Simulation summary

Compound, Space group, System, lab value, Method, Remark, Result
alpha-MoTe2, -, -, "thermal conductivity = 19 W/(m K) (single crystal, in the basal plane, 300 K, beam-offset TDTR), thermal conductivity = 2.5 W/(m K) (single crystal, along c, 300 K, TDTR)", r²SCAN+rVV10, -, "lowest Γ-point phonon frequency excluding acoustic modes (imaginary reported as negative) 23.61 cm^-1; Tr(κ_L)/3 at room temperature 18.27 W/m-K; κ_L perpendicular to c at room temperature 26.19 W/m-K; κ_L,c(300 K) 2.432 W/m-K; mean phonon thermal conductivity κ_ph at room temperature, excluding phonon-isotope scattering 19.55 W/m-K"
CaO6Ta2, P-31m, -, -, PET-OMAD-S (machine-learned potential), -, compression modulus 109 GPa
Ca3PbSe4, Pmmm, -, -, HSE06, -, theoretical E_gap 2.4 eV
VW, Amm2, -, -, LDA, doubtful, electronic DOS in a window of about ±0.2 eV centered on the Fermi energy 0.930 states/eV per atom
MoRu3, I4/mmm, -, -, SCAN+rVV10, -, electronic DOS in a window of about ±0.2 eV centered on the Fermi energy 0.822 states/eV per atom; mean carrier speed at the Fermi energy 5.257 10⁵ m/s
SnBrI3, P21, at 4 GPa, -, LDA, -, theoretical min. direct gap 1.129 eV
AlRbSi, P63/mmc, at the lattice parameters of KAlSi, -, r²SCAN+D3(BJ), -, theoretical min. direct gap 0.717 eV
Ba2Zn, I4/mmm, -, -, HSE06, -, electronic DOS in a window of about ±0.2 eV centered on the Fermi energy 0.905 states/eV per atom; mean carrier speed at the Fermi energy 4.703 10⁵ m/s
baddeleyite O2Ti, -, "(001) biaxial strain, ε = +3%", -, PBEsol, -, E(ε) − E(0) 19.48 meV atom⁻¹; average of the two in-plane principal stresses (tension taken as positive) 9.456 GPa
B4CaZr, P6/mmm, -, -, HSE06, -, electronic DOS in a window of about ±0.2 eV centered on the Fermi energy 0.202 states/eV per atom; polycrystalline shear modulus in the Voigt-Reuss-Hill approximation 166.8 GPa; isotropic Young's modulus in the Voigt–Reuss–Hill (VRH) scheme 379.8 GPa; elastic stiffness constant C11 452.3 GPa; elastic stiffness constant C12 50.42 GPa; elastic stiffness constant C13 57.77 GPa
BaLaNaS3, Cmcm, -, -, r2SCAN, -, mean atomic volume 27 Å³ per atom
SSe3Sn4, R-3m, -3.6% uniaxial deformation along [1-100], -, r2SCAN, -, E(ε) − E(0) 6.623 meV atom⁻¹; uniaxial stress σ (positive in tension) -2.109 GPa
Pd8Te, I4/mmm, -2% uniaxial strain along [001], -, PBEsol, -, lowest Γ-point phonon frequency excluding acoustic modes (imaginary reported as negative) 84.57 cm^-1
LaY2In, P4/mmm, -, -, r²SCAN+D3(BJ)-ATM, -, formation energy from the elements -0.3 eV per atom
In7P5As2, R3m, -, -, PET-OMat-S (machine-learned potential), -, formation energy from the elements -0.2 eV per atom
CdZn4S4Se, R3m, -, -, PET-OMAD-S (machine-learned potential), -, mean atomic volume 21 Å³ per atom
CoNbTi4, P4/mmm, shear strain of +6.75% between the [001] and [100] directions, -, MACE-MPA-0 (machine-learned potential), -, lowest Γ-point phonon frequency excluding acoustic modes (imaginary reported as negative) 67.70 cm^-1
La2Se4Sr, Fd-3m, -, -, PET-OMAD-S (machine-learned potential), -, formation energy from the elements -1.8 eV per atom
AuGaZr, P63mc, -, -, r2SCAN, -, ρ(300 K) 52 micro-ohm cm
θ-Al2Cu, I4/mcm, -, "Poisson's ratio = 0.34, Debye temperature = 402 K (single crystal, from elastic constants, pulse-echo-overlap elastic constants at 4.2 K)", PET-OMAD-S (machine-learned potential), -, elastic stiffness constant C44 29.24 GPa; ν (Hill average) 0.344; v_L (polycrystal) 5.744 km s⁻¹; aggregate shear-wave velocity V_S 2.802 km s⁻¹; elastic Debye temperature θ_D 384.7 K
AlAuInSc, Pmmm, -, -, r2SCAN, doubtful, mean carrier speed at the Fermi energy 7.297 10⁵ m/s
As2Mg2Sr, I4/mmm, -, -, PBEsol, -, elastic stiffness constant C33 78.75 GPa; elastic stiffness constant C44 1.69 GPa; ν (Hill average) 0.370
RuAsP, Pmn21, -, -, r2SCAN, -, mean atomic volume 16 Å³ per atom
GeO8Si2Ti, Immm, "(001) biaxial strain, ε = +0.8%", -, r²SCAN+D3(BJ), -, theoretical min. direct gap 2.149 eV
YHAt2, P63/mmc, -, -, rVV10, -, lowest Γ-point phonon frequency excluding acoustic modes (imaginary reported as negative) 13.53 cm^-1
Ga3Ge2Mg3Ru, P-62m, -, -, rVV10, -, electronic DOS in a window of about ±0.2 eV centered on the Fermi energy 0.345 states/eV per atom
Li2NaO9, Imm2, -, -, rev-vdW-DF2, -, electronic DOS in a window of about ±0.4 eV centered on the Fermi energy 0.255 states/eV per atom
HgMg5S3Se3, P3m1, -, -, PBE0, -, theoretical min. direct gap 2.976 eV
HgMg2MnTe4, P3m1, at the lattice parameters of Mg2CdHgTe4, -, PBEsol, without LO-TO splitting, highest-frequency Γ mode without LO–TO splitting 257 cm^-1
Cl6Cs2LiTl, Fm-3m, "(001) in-plane biaxial strain of +1.5%, no out-of-plane cell relaxation", -, PBEsol, -, lowest Γ-point phonon frequency excluding acoustic modes (imaginary reported as negative) 33.67 cm^-1; mean clamped-ion dielectric constant 3.476; direction-averaged n(0) 1.864
Cl2F2PdRb2, Pmm2, -, -, r2SCAN, -, static dielectric constant κ 5
C2Ge5Sn, Cmm2, -, -, PBEsol, -, lowest Γ-point phonon frequency excluding acoustic modes (imaginary reported as negative) 72.75 cm^-1